Calculated properties

compound, symmetry, case, theory, remark, result, experiment
GdEuO₂(11-20) slab, R3m, slab thickness = 5.7 Å, DFT-PBE, -, magnetic moment 3.58 μ_B/atom, -
hcp silver, P6₃/mmc, -, DFT-PBE, -, cell volume per atom 17.9 A^3/atom, volume = 17.81 Å³/atom (diffraction)
bcc iron(001) slab, -, slab thickness = 4.3 Å, DFT-PBEsol, -, electron work function 3.38 eV, work function = 4.67 eV ((001) face)
LuIn2GaO6, R3, "neutral Ga vacancy, 40-atom cell, from the pure elements", DFT-r2SCAN, -, ΔEf 10.46 eV, -
Sc3GaN4, R-3m, "Hg substituting for Ga, 1 in 4", DFT-PBE, doubtful, net spin magnetic moment per cell 0.430 μ_B; largest on-site spin moment 0.051 μ_B, -
Ru₃Sb(111) slab, Pm-3m, slab thickness = 9.0 Å, DFT-r2SCAN, -, electron work function 4.49 eV, -
zinc metastannate, C2/m, -, DFT (LDA), -, Voigt–Reuss–Hill shear modulus 48.67 GPa; Hill Young's modulus EH 130.9 GPa, -
Ce₂BiO₂(101) slab, I4/mmm, slab thickness = 3.8 Å, DFT-PBEsol, -, calculated Eg 0.00 eV, -
Sn3Ge4Si2C, Cm, -, GFN1-xTB (tight binding), -, Voigt–Reuss–Hill shear modulus 26.42 GPa; Hill Young's modulus EH 70.86 GPa; frequency of the highest optical mode at Γ in the computed cell 585.2 cm⁻¹; VRH Poisson's ratio 0.341; empirical Vickers hardness estimate 3.990 GPa; polycrystalline longitudinal sound velocity 4.510 km s⁻¹, -
CuAuSn(001) slab, I4/mmm, slab thickness = 6.5 Å, DFT-PBE, -, electron work function 4.39 eV, -
ScTi₃N₄, Pm-3m, -, DFT-PBEsol, doubtful: it includes the strain energy of another functional's geometry, ΔH_mix relative to ScN (Fm-3m) and TiN (Fm-3m) 27.94 meV/atom, -
gallium arsenide(110) slab, -, slab thickness = 6.1 Å, MACE-MPA-0+D3(BJ) (machine-learned potential), -, E_surf 0.83 J m⁻², "surface energy = 0.87 J/m² ((110) face, fracture energy, fracture experiments)"
ScGeBiTe₄, R3m, -, r²SCAN+rVV10, -, enthalpy of formation -0.60 eV/atom, -
Ti2CN, R-3m, "(10-10) surface, 5.2 Å film", DFT (LDA), -, density of electronic states g(E) within roughly 0.2 eV on either side of the Fermi level 0.644 states/eV per atom, -
Si₂CGe(11-20) slab, P3m1, slab thickness = 8.5 Å, DFT-PBEsol, -, mean NN distance 2.002 angstrom; film thickness (nucleus to nucleus) 8.312 angstrom; minimum interatomic distance 1.820 angstrom, -
Al2InGaTe4, I222, -, DFT-r2SCAN, -, cell volume per atom 29.9 A^3/atom, -
GeBi₂Te₄, R-3m, -, rev-vdW-DF2, -, enthalpy of formation -0.18 eV/atom, formation enthalpy = -114 kJ/mol
Na₂Zn₂AsSb, P4mm, "neutral point defect Zn_Na (9-fold site), 24-atom host supercell", DFT-PBE, -, density of electronic states g(E) within roughly 0.4 eV on either side of the Fermi level 0.167 states/eV per atom, -
BP, -, sheet, DFT-r2SCAN, -, mean in-plane stiffness (2D Young's modulus) 143.5 N/m, -
KSbS₂(001) slab, C2/c, slab thickness = 14.8 Å, DFT-PBE, -, E_surf 0.13 J m⁻², -
In₃PSb₂, Cm, "neutral point defect P_Sb, 30-atom host supercell", DFT-PBEsol, -, average outward relaxation of the first-neighbor shell around the defect -0.203 angstrom; maximum host-atom displacement 0.226 angstrom, -
Sb4Se3Te3, Pm, "sheet, 1 layer", MACE-MPA-0+D3(BJ) (machine-learned potential), -, cleaving energy 0.53 J m⁻², -
ScN, I4/mmm, "O substituting for N, under -3% of biaxial strain in the (001) plane, 1 in 16", DFT-PBE, -, energy of substitution -3.23 eV, -
CaAg₄Bi₂(10-10) slab, R-3m, slab thickness = 5.6 Å, DFT-PBE, -, density of electronic states g(E) within roughly 0.2 eV on either side of the Fermi level 0.400 states/eV per atom, -
MgZn5S6, Cm, "neutral S vacancy (site 4 of 6), 36-atom cell, from the pure elements", PET-OMat-S+D3(BJ) (machine-learned potential), -, ΔEf 3.91 eV, -
W₂MoS₆, -, "neutral point defect Va_W (site 1 of 2) in a sheet, 27-atom host supercell", revPBE, -, electron work function 5.34 eV, -
In5GaN6, P31m, "Sn substituting for In (site 2 of 2), 1 in 15", DFT-PBEsol, -, energy of substitution 0.28 eV, -
Ag2BrI, R3m, "(11-20) surface, 8.9 Å film", DFT-PBE, -, CBM depth below vacuum 4.09 eV, -
SrCuSb, P63/mmc, "(11-20) surface, 4.5 Å film", DFT-PBEsol, -, IP 3.89 eV, -
In₄ScAlAs₂N₄, P3m1, -, DFT-PBEsol, -, cell volume per atom 17.8 A^3/atom, -
KAgIn₂Se₂, P-3m1, -, DFT-PBE, -, stiffness matrix element C33 54.85 GPa; stiffness matrix element C44 20.39 GPa, -
Ga₃AlP₃As(11-20) slab, R3m, slab thickness = 9.7 Å, DFT-PBE, -, CBM depth below vacuum 4.33 eV, -